Calculated properties

## hexagonal CdS [P6_3mc, no. 186]
PBEsol results
cell volume per atom: 24.7 A^3/atom
expt.: CdS (F-43m): volume 24.81 Å³/atom (diffraction)

## hexagonal NiBaAs [P-6m2, no. 187]
r²SCAN results
E_f: -0.82 eV per atom

## rhombohedral Al3Pt2 [R-3m, no. 166]
r²SCAN results
calculated E_gap: 0.00 eV

## rhombohedral Cu3Ir4 [R3, no. 146], 5 GPa
r²SCAN results
lattice constant a: 6.961 Å
cell parameter along the c axis: 6.504 Å
theoretical density: 17.51 g/cm3
average nearest-neighbor distance ⟨d_NN⟩: 2.601 Å
shortest bond length from Ir to its first coordination sphere: 2.615 Å
longest Ir–neighbour distance in the first coordination sphere: 2.662 Å

## GeB [Iba2], on the lattice of GeC
optB88-vdW results
D(E) averaged from about 0.2 eV below to about 0.2 eV above E_F: 0.301 states/eV per atom

## tetragonal SnCs2Cl4IBr [I4mm, no. 107]
LDA results
cell volume per atom: 30.7 A^3/atom

## hexagonal AlP [P-6m2, no. 187]
BLYP results
E_f: -0.18 eV per atom
expt.: AlP (F-43m): formation enthalpy -166.5 kJ/mol (single crystal, 298 K)

## trigonal MoTaSe3Te [P3m1, no. 156]
vdW-DF2 results
D(E) averaged from about 0.2 eV below to about 0.2 eV above E_F: 0.575 states/eV per atom

## tetragonal Hg2STe [P-4m2, no. 115], (001) in-plane biaxial strain of +3%
PBEsol results
remark: without LO-TO splitting
highest optical phonon frequency at Γ: 202 cm-1

## Ti3STe5 [P3m1], on the lattice of Hf3STe5
rVV10 results
D(E) averaged from about 0.2 eV below to about 0.2 eV above E_F: 0.671 states/eV per atom

## CdInPS [R3m], -2.4% uniaxial strain along [0001]
PBEsol on HSE06 bands with spin–orbit coupling results
electron mobility (directional average, 300 K): 1254 cm²/(V s)
electron mobility along the stress direction at 300 K: 1129 cm²/(V s)
average electron mobility perpendicular to the stress at 300 K: 1317 cm²/(V s)
one-third of the trace of the hole mobility tensor at 300 K: 98.85 cm²/(V s)
hole mobility along the stress direction at 300 K: 33.41 cm²/(V s)
mean hole mobility transverse to the applied stress at 300 K: 131.6 cm²/(V s)

## C15 ZrCo2 [Fd-3m]
EAM (force field) results
cell volume per atom: 13.9 A^3/atom
expt.: volume 13.89 Å³/atom (diffraction)

## tetragonal Na2KCsS2 [P4mm, no. 99]
PBEsol+D3 results
remark: doubtful: it includes the strain energy of another functional's geometry
E_f: -1.28 eV per atom

## Ba2AgAuO4 [C2/m]
r²SCAN+D4 results
remark: doubtful
static dielectric constant ε_0: 16.6

## tetragonal Ga2BaSe4 [I4/m, no. 87]
PBEsol results
cell volume per atom: 27.3 A^3/atom

## Si3CSn2 [Imm2], -0.75% biaxial strain in the (100) plane
SCAN results
calculated E_gap: 0.00 eV